Q: What does SevenNet-0 (machine-learned potential) give for orthorhombic Nb₂Mo₂CN₂ (space group Imm2) (remark: without LO-TO splitting)?
A: The highest zone-center phonon frequency is 558 cm-1.

Q: What does GGA-PBEsol give for tetragonal Co₂CuAl (space group P4/mmm) (remark: without LO-TO splitting)?
A: The highest zone-center phonon frequency is 347 cm-1.

Task: estimate the rVV10 result for tetragonal carbon dioxide (CO₂) (space group P4₂/mnm) (P = 1 GPa) (remark: without LO-TO splitting).
Answer: highest zone-center phonon frequency 2277 cm-1
In experiments on CO2 (alpha-CO2 (cubic), Pa-3), the highest zone-centre phonon is 2344 cm⁻¹ (film, 65 K, infrared transmission spectroscopy).

Q: What does SevenNet-l3i5 (machine-learned potential) give for Mg2AgO6Br (space group R3) (remark: without LO-TO splitting)?
A: The highest zone-center phonon frequency is 545 cm-1.

Task: estimate the GGA-PBEsol result for orthorhombic Sr₄Rh₃P (space group Pmm2) (remark: without LO-TO splitting).
Answer: highest zone-center phonon frequency 336 cm-1

Task: estimate the GGA-PBEsol result for tetragonal ScNi₂Zn (space group P4/mmm) (remark: without LO-TO splitting).
Answer: highest zone-center phonon frequency 295 cm-1

Task: estimate the GGA-PBEsol result for RhPtAg2Al4 (space group P4mm) (remark: without LO-TO splitting).
Answer: highest zone-center phonon frequency 353 cm-1

Task: estimate the PET-OMat-S (machine-learned potential) result for monoclinic TaMo₂W₃Al₂ (space group C2) (remark: without LO-TO splitting).
Answer: highest zone-center phonon frequency 345 cm-1

Task: estimate the MACE-MPA-0+D3(BJ) (machine-learned potential) result for C4H9NS3 (space group P212121) (remark: doubtful: it relaxed to a cell whose proportions differ from the given one's by over 8%; without LO-TO splitting).
Answer: highest zone-center phonon frequency 3249 cm-1

Task: estimate the PET-OMAD-S (machine-learned potential) result for tetragonal ordered ZnGe₀.₅Si₀.₅N₂ (space group I4̄) (remark: without LO-TO splitting).
Answer: highest zone-center phonon frequency 812 cm-1

Q: What does GFN1-xTB (tight binding) give for tetragonal InB₄N₅ (space group I4̄) (remark: without LO-TO splitting)?
A: The highest zone-center phonon frequency is 898 cm-1.

Q: What does MACE-MPA-0 (machine-learned potential) give for orthorhombic YZrNO₂ (space group I2₁2₁2₁) (remark: without LO-TO splitting)?
A: The highest zone-center phonon frequency is 782 cm-1.

Task: estimate the MACE-MPA-0 (machine-learned potential) result for rhombohedral Mg₂LaTaO₆ (space group R3) (remark: without LO-TO splitting).
Answer: highest zone-center phonon frequency 695 cm-1

Task: estimate the GGA-PBEsol result for tetragonal MoNi₂Si₂ (space group I4/mmm) (remark: without LO-TO splitting).
Answer: highest zone-center phonon frequency 575 cm-1

Q: What does SevenNet-0 (machine-learned potential) give for TaTiRu3Co3 (space group P-4m2) (remark: without LO-TO splitting)?
A: The highest zone-center phonon frequency is 209 cm-1.

Q: What does SevenNet-l3i5 (machine-learned potential) give for Mg2Sc2O5 (space group P63/mmc) (remark: without LO-TO splitting)?
A: The highest zone-center phonon frequency is 650 cm-1.

Q: What does EAM (force field) give for cubic CuAl (space group Pm3̄m) (with the lattice vectors of NiAl) (remark: without LO-TO splitting)?
A: The highest zone-center phonon frequency is 271 cm-1.

Q: What does PET-MAD-S 1.6 (machine-learned potential) give for Ga2AlSbSe3 (space group Cm) (remark: without LO-TO splitting)?
A: The highest zone-center phonon frequency is 401 cm-1.

Task: estimate the SevenNet-l3i5 (machine-learned potential) result for orthorhombic Fe₂NiIrGe₈ (space group Immm) (remark: without LO-TO splitting).
Answer: highest zone-center phonon frequency 329 cm-1

Task: estimate the PET-MAD-S 1.6 (machine-learned potential) result for trigonal In₂SnSTe₂ (space group P3m1) (remark: without LO-TO splitting).
Answer: highest zone-center phonon frequency 148 cm-1

Q: What does PET-MAD-S 1.6+D3(BJ) (machine-learned potential) give for rhombohedral CaAgTeI (space group R3̄m) (remark: without LO-TO splitting)?
A: The highest zone-center phonon frequency is 216 cm-1.

Q: What does SG4 give for CuAlTe2 (space group Pmn21) (remark: without LO-TO splitting)?
A: The highest zone-center phonon frequency is 347 cm-1.

Task: estimate the rVV10 result for triclinic C₂₆H₂₆I₂N₂S₃ (space group P1̄) (remark: without LO-TO splitting).
Answer: highest zone-center phonon frequency 3118 cm-1

Q: What does MACE-MPA-0 (machine-learned potential) give for Mg2ZrPbO6 (space group R3) (remark: without LO-TO splitting)?
A: The highest zone-center phonon frequency is 661 cm-1.